## Ba2MgAl3Sn4 (P-4m2)
DFT-r2SCAN results
shear modulus: 22.9 GPa
Young's modulus: 58.8 GPa
Poisson ratio: 0.29
density: 5.07 g/cm³
hydrostatic bulk modulus: 46.1 GPa
universal anisotropy index: 0.96

## gamma′-Ni₃Al
DFT-r2SCAN results
shear modulus: 102 GPa
Young's modulus: 261 GPa
Poisson ratio: 0.28
density: 7.69 g/cm³
hydrostatic bulk modulus: 203 GPa
universal anisotropy index: 1.4
lab value: shear modulus = 77.3 GPa (L1_2), Young's modulus = 203.1 GPa (polycrystal, 298 K), Poisson's ratio = 0.308 (γ', polycrystalline average), density = 7.5 g/cm³, bulk modulus = 165 GPa (powder, energy-dispersive XRD in diamond anvil cell)

## Cu₃TiSe₄ (P4̄3m)
DFT-r2SCAN results
shear modulus: 15.1 GPa
Young's modulus: 39.0 GPa
Poisson ratio: 0.29
density: 5.16 g/cm³
hydrostatic bulk modulus: 31.6 GPa
universal anisotropy index: 0.75

## Y₃Au₂Zn₂Si₄ (Immm)
DFT-r2SCAN results
shear modulus: 58.1 GPa
Young's modulus: 147 GPa
Poisson ratio: 0.27
density: 7.15 g/cm³
hydrostatic bulk modulus: 103 GPa
universal anisotropy index: 0.10

## Ta₄NiB (P4/mcc)
DFT-r2SCAN results
shear modulus: 140 GPa
Young's modulus: 352 GPa
Poisson ratio: 0.26
density: 15.2 g/cm³
hydrostatic bulk modulus: 243 GPa
universal anisotropy index: 0.05

## V₄Ru₅Ga (P4/mmm)
DFT-r2SCAN results
shear modulus: 108 GPa
Young's modulus: 283 GPa
Poisson ratio: 0.31
density: 9.65 g/cm³
hydrostatic bulk modulus: 251 GPa
universal anisotropy index: 0.03

## LaPdScSe3 (P21/m)
DFT-r2SCAN results
shear modulus: 26.5 GPa
Young's modulus: 70.6 GPa
Poisson ratio: 0.33
density: 6.43 g/cm³
hydrostatic bulk modulus: 69.5 GPa
universal anisotropy index: 2.1

## Sr₂Zr₇O₁₆ (R3̄)
DFT-r2SCAN results
shear modulus: 92.2 GPa
Young's modulus: 237 GPa
Poisson ratio: 0.29
density: 5.57 g/cm³
hydrostatic bulk modulus: 187 GPa
universal anisotropy index: 0.14

## TiIrS₄ (P2/m)
r2SCAN+rVV10 results
shear modulus: 27.1 GPa
Young's modulus: 68.5 GPa
Poisson ratio: 0.26
density: 5.60 g/cm³
hydrostatic bulk modulus: 37.8 GPa
universal anisotropy index: 3.3

## Hf4MoPd3 (P4/mmm)
DFT-r2SCAN results
shear modulus: 40.8 GPa
Young's modulus: 113 GPa
Poisson ratio: 0.38
density: 12.9 g/cm³
hydrostatic bulk modulus: 161 GPa
universal anisotropy index: 0.18

## Ca2PtGe3 (P6/mmm)
DFT-r2SCAN results
shear modulus: 45.3 GPa
Young's modulus: 112 GPa
Poisson ratio: 0.24
density: 6.25 g/cm³
hydrostatic bulk modulus: 63.7 GPa
universal anisotropy index: 0.91

## ZrNF (P2₁/c)
DFT-r2SCAN results
shear modulus: 65.6 GPa
Young's modulus: 173 GPa
Poisson ratio: 0.32
density: 5.43 g/cm³
hydrostatic bulk modulus: 158 GPa
universal anisotropy index: 2.1

## V₅Ge (Cmmm)
DFT-r2SCAN results
shear modulus: 72.5 GPa
Young's modulus: 190 GPa
Poisson ratio: 0.31
density: 6.77 g/cm³
hydrostatic bulk modulus: 168 GPa
universal anisotropy index: 0.17

## Sr₂(PO₄)I (P2₁/c)
DFT-r2SCAN results
shear modulus: 18.0 GPa
Young's modulus: 45.7 GPa
Poisson ratio: 0.27
density: 4.13 g/cm³
hydrostatic bulk modulus: 30.2 GPa
universal anisotropy index: 2.0

## Ti5AlTe2 (I4/mcm)
DFT-r2SCAN results
shear modulus: 61.1 GPa
Young's modulus: 157 GPa
Poisson ratio: 0.29
density: 6.12 g/cm³
hydrostatic bulk modulus: 122 GPa
universal anisotropy index: 0.21

## Na₅MoO₄N (Cmcm)
DFT-r2SCAN results
shear modulus: 35.5 GPa
Young's modulus: 89.7 GPa
Poisson ratio: 0.27
density: 3.20 g/cm³
hydrostatic bulk modulus: 63.9 GPa
universal anisotropy index: 0.37

## ScInIrO₆ (P3̄1c)
DFT-r2SCAN results
shear modulus: 71.5 GPa
Young's modulus: 188 GPa
Poisson ratio: 0.31
density: 6.97 g/cm³
hydrostatic bulk modulus: 161 GPa
universal anisotropy index: 0.29

## Y₈Cu₂S (C2/m)
DFT-r2SCAN results
shear modulus: 25.2 GPa
Young's modulus: 64.9 GPa
Poisson ratio: 0.29
density: 4.78 g/cm³
hydrostatic bulk modulus: 50.7 GPa
universal anisotropy index: 0.57

## YCu₄In (F4̄3m)
DFT-r2SCAN results
shear modulus: 57.3 GPa
Young's modulus: 148 GPa
Poisson ratio: 0.29
density: 8.22 g/cm³
hydrostatic bulk modulus: 116 GPa
universal anisotropy index: 0.15

## V5W5Cr2 (C2/m)
DFT-r2SCAN results
shear modulus: 92.1 GPa
Young's modulus: 247 GPa
Poisson ratio: 0.34
density: 12.6 g/cm³
hydrostatic bulk modulus: 256 GPa
universal anisotropy index: 0.37

## BaV8O16 (P-1)
r2SCAN+U results
shear modulus: 52.5 GPa
Young's modulus: 140 GPa
Poisson ratio: 0.34
density: 4.57 g/cm³
hydrostatic bulk modulus: 141 GPa
universal anisotropy index: 2.6

## TiMn₂Rh₃ (P4/mmm)
DFT-r2SCAN results
shear modulus: 87.7 GPa
Young's modulus: 227 GPa
Poisson ratio: 0.30
density: 9.01 g/cm³
hydrostatic bulk modulus: 185 GPa
universal anisotropy index: 0.11

## Cu2GaSeS2 (Cc)
DFT-r2SCAN results
shear modulus: 28.8 GPa
Young's modulus: 77.2 GPa
Poisson ratio: 0.34
density: 4.91 g/cm³
hydrostatic bulk modulus: 81.0 GPa
universal anisotropy index: 1.1

## Hf₂FeGa (P4/mmm)
DFT-r2SCAN results
shear modulus: 57.0 GPa
Young's modulus: 150 GPa
Poisson ratio: 0.31
density: 11.7 g/cm³
hydrostatic bulk modulus: 134 GPa
universal anisotropy index: 0.05

## PN₄H₈Cl (Pbcn)
r2SCAN+rVV10 results
shear modulus: 7.6 GPa
Young's modulus: 20.0 GPa
Poisson ratio: 0.31
density: 1.59 g/cm³
hydrostatic bulk modulus: 13.3 GPa
universal anisotropy index: 3.4

## Mg₃NiRh₂In₃ (P6̄2m)
DFT-r2SCAN results
shear modulus: 38.2 GPa
Young's modulus: 102 GPa
Poisson ratio: 0.33
density: 7.24 g/cm³
hydrostatic bulk modulus: 96.3 GPa
universal anisotropy index: 0.14

## SrPdAuGe₂ (I4̄m2)
DFT-r2SCAN results
shear modulus: 31.4 GPa
Young's modulus: 83.7 GPa
Poisson ratio: 0.33
density: 8.65 g/cm³
hydrostatic bulk modulus: 83.6 GPa
universal anisotropy index: 0.56

## Cu₂As (P4/nmm)
DFT-r2SCAN results
shear modulus: 31.8 GPa
Young's modulus: 87.7 GPa
Poisson ratio: 0.38
density: 8.00 g/cm³
hydrostatic bulk modulus: 118 GPa
universal anisotropy index: 0.39

## Ni₄AuAl₅ (P4/mmm)
DFT-r2SCAN results
shear modulus: 69.2 GPa
Young's modulus: 183 GPa
Poisson ratio: 0.32
density: 7.47 g/cm³
hydrostatic bulk modulus: 169 GPa
universal anisotropy index: 1.2

## La3WO6Cl3 (P63/m)
DFT-r2SCAN results
shear modulus: 52.5 GPa
Young's modulus: 134 GPa
Poisson ratio: 0.27
density: 6.33 g/cm³
hydrostatic bulk modulus: 98.1 GPa
universal anisotropy index: 0.13

## Ba₅AuP (P2₁/m)
r2SCAN+rVV10 results
shear modulus: 6.0 GPa
Young's modulus: 15.7 GPa
Poisson ratio: 0.30
density: 4.44 g/cm³
hydrostatic bulk modulus: 13.1 GPa
universal anisotropy index: 2.0

## Zr₃Co₈Pt (R3m)
DFT-r2SCAN results
shear modulus: 59.8 GPa
Young's modulus: 161 GPa
Poisson ratio: 0.35
density: 9.59 g/cm³
hydrostatic bulk modulus: 176 GPa
universal anisotropy index: 0.13